tetragonal InGa2P3 (I-4m2), -3.6% uniaxial strain along [100] / rev-vdW-DF2 / V/N: 22.1 Å³ per atom
Na2S (Fm-3m) / PBEsol+D3(BJ) (remark: without LO-TO splitting) / highest optical phonon frequency at Γ: 229 cm^-1
hexagonal NbWS4 (P-6m2) / GFN1-xTB (tight binding) / V/N: 16.8 Å³ per atom
trigonal WNb2C3 (P-3m1) / PBEsol / D(E) averaged from about 0.2 eV below to about 0.2 eV above EF: 0.411 states/eV per atom
chalcopyrite LiInSe2 (I-42d) / r2SCAN / hole effective mass mh* harmonically averaged over directions: 0.489 mₑ
cubic Co4AlSiO8 (F-43m), +2.4% uniaxial strain along [111], other dimensions held / PBE / net magnetization: 0.93 μ_B/atom
Zn2AsF (R3m), at 5 GPa / SevenNet-l3i5 (machine-learned potential) / V/N: 15.1 Å³ per atom
costibite CoSbS / r2SCAN+rVV10 / D(E) averaged from about 0.2 eV below to about 0.2 eV above EF: 0.086 states/eV per atom
rhombohedral Zn2HfSnO6 (R3), +1% biaxial strain in the (0001) plane / PBEsol / V/N: 11.5 Å³ per atom
orthorhombic Nb2GeS (Imm2) / SevenNet-0 (machine-learned potential) / V/N: 16.9 Å³ per atom
hexagonal Ag2CuSn (P-6m2) / PET-MAD-S 1.6 (machine-learned potential) / wavenumber of the lowest-lying optical phonon at the Brillouin zone centre (negative if imaginary): 42.57 cm^-1
Ba2ZrTiO6 (P4/mmm), +3.6% shear strain between [100] and [001] / PBEsol / CBM effective mass: 0.67 mₑ
orthorhombic MgScLuO4 (Aem2), at 6 GPa / PBE / V/N: 11.4 Å³ per atom
rock-salt CdTe (Fm-3m) / r2SCAN / V/N: 28.0 Å³ per atom; vs observed: CdTe (F-43m): volume 34.01 Å³/atom (diffraction)
K2TaNbO6 (P4mm) / GLLB-SC / calculated minimum direct energy gap: 4.348 eV
A15 Nb3Pt (Pm-3n), at 8 GPa / LAK / V/N: 17.5 Å³ per atom; vs observed: Nb3Pt (Pm-3n) at ambient pressure: volume 16.96 Å³/atom (diffraction)
ScAuSi (P-6m2), -1.5% biaxial strain in the (0001) plane, other dimensions held / PET-MAD-S 1.6 (machine-learned potential) / energy relative to the unstrained structure: 8.162 meV atom⁻¹ / average in-plane stress (tensile positive): -5.122 GPa
wurtzite CdS (P63mc) / r2SCAN+D3(BJ) / compression modulus: 63 GPa; vs observed: bulk modulus 62 GPa (wurtzite, 298 K)
monoclinic Cd2MnNb2O8 (C2/c) / r2SCAN / highest spin magnetic moment among all atomic sites: 4.540 μ_B
CuMn4O8 (R-3m) / PBEsol / highest spin magnetic moment among all atomic sites: 2.773 μ_B
tetragonal MgCuNCl (I-4m2) / PET-MAD-S 1.6 (machine-learned potential) / wavenumber of the lowest-lying optical phonon at the Brillouin zone centre (negative if imaginary): -163.7 cm^-1
monoclinic PdNiGeSi (Pm), +1.6% uniaxial strain along [100] / MACE-MPA-0 (machine-learned potential) / energy relative to the unstrained structure: 1.144 meV atom⁻¹ / tension-positive uniaxial stress: 1.604 GPa
monoclinic RuNiSi4 (C2/m) / PBEsol (remark: doubtful: it includes the strain energy of another functional's geometry) / E_form: -0.45 eV/atom
monoclinic YSc2N3 (C2/m), +1.5% biaxial strain in the (001) plane, other dimensions held / r2SCAN (remark: without LO-TO splitting) / highest optical phonon frequency at Γ: 604 cm^-1
Fe5CoNi4 (C2/m), +4.5% shear strain between [010] and [001] / PET-OMat-S (machine-learned potential) / energy relative to the unstrained structure: 8.337 meV atom⁻¹ / shear stress τ: 5.312 GPa
CdSiSeTe2, two-dimensional structure, -0.5% uniaxial strain in its plane, at right angles to a shortest lattice vector / PBE (remark: doubtful) / D(E) averaged from about 0.2 eV below to about 0.2 eV above EF: 0.369 states/eV per atom
orthorhombic Ge2SSe (Pmn2_1) / LDA / hole effective mass mh* harmonically averaged over directions: 0.365 mₑ / Hill-averaged shear modulus GH: 30.86 GPa / Young's modulus E in the Hill approximation: 76.17 GPa / Hill-averaged Poisson ratio: 0.234
monoclinic Li2TaNbO6 (C2/m), -1.2% uniaxial strain along [100] / PBEsol (remark: doubtful) / CBM effective mass: 2.35 mₑ
trigonal Ga6Al2TeSe7 (P3m1), at 4 GPa / r2SCAN+D3(BJ) / length of lattice vector a: 3.715 Å / lattice parameter c: 30.77 Å / mass density: 5.206 g/cc / mean nearest-neighbor separation: 2.426 Å / shortest bond length from Se to its first coordination sphere: 2.415 Å / maximum first-shell bond length around selenium: 2.441 Å
Ni3Sn3Sb (Cm) / PET-OMat-S (machine-learned potential) / Hill-averaged shear modulus GH: 43.67 GPa / Young's modulus E in the Hill approximation: 114.4 GPa
orthorhombic FeCoPdRh (Pmmm) / PET-OMat-S (machine-learned potential) / E_form: 0.01 eV/atom
monoclinic Al2S3 (Cc), on the lattice of Ga2S3 / PBEsol (remark: doubtful) / CBM effective mass: 0.30 mₑ